Simulation summary

As1 Li2 Mn3 O8 (space group No. 12) | r²SCAN | net magnetic moment μ: 0.3 μB/atom
Fe5 Ni2 (space group No. 12) | GGA-PBEsol | net magnetic moment μ: 1.9 μB/atom
Fe4 Ni3 (space group No. 71), (001) plane strained biaxially by -3.6%, remaining dimensions unchanged | GGA-PBEsol | net magnetic moment μ: 1.6 μB/atom
Co2 Fe2 Ni1 Pt1 (space group No. 123) | TPSS | net magnetic moment μ: 1.7 μB/atom
Ag1 Au1 Ni2 (space group No. 25) | GGA-PBEsol | net magnetic moment μ: 0.2 μB/atom
TaTiCo6Al4 (space group Pmm2) | GGA-PBE | net magnetic moment μ: 0.3 μB/atom
Ni3 Pd1 (space group No. 225), at 2 GPa | GGA-PBE | net magnetic moment μ: 0.5 μB/atom [experiment: Ni0.75Pd0.25 (alloy, Fm-3m) at ambient pressure: saturation moment per atom = 0.59 μB]
S4 V1 Zr1 (space group No. 187), in the unit cell of ZrMoS₄ | PBE+D3(BJ) (remark: doubtful) | net magnetic moment μ: 0.1 μB/atom
Hf1 Mn1 O6 Ti2 (space group No. 146) | GGA-PBEsol (remark: doubtful) | net magnetic moment μ: 0.3 μB/atom
Cr1 Mo1 N2 (space group No. 187), in the unit cell of TiMoN₂ | rSCAN | net magnetic moment μ: 0.9 μB/atom
Cr1 O4 Ti1 (space group No. 31), +2.25% shear, axes [010] and [001] | PW91 | net magnetic moment μ: 0.3 μB/atom
C1 K4 Mo1 O6 (space group No. 5) | r²SCAN | net magnetic moment μ: 0.2 μB/atom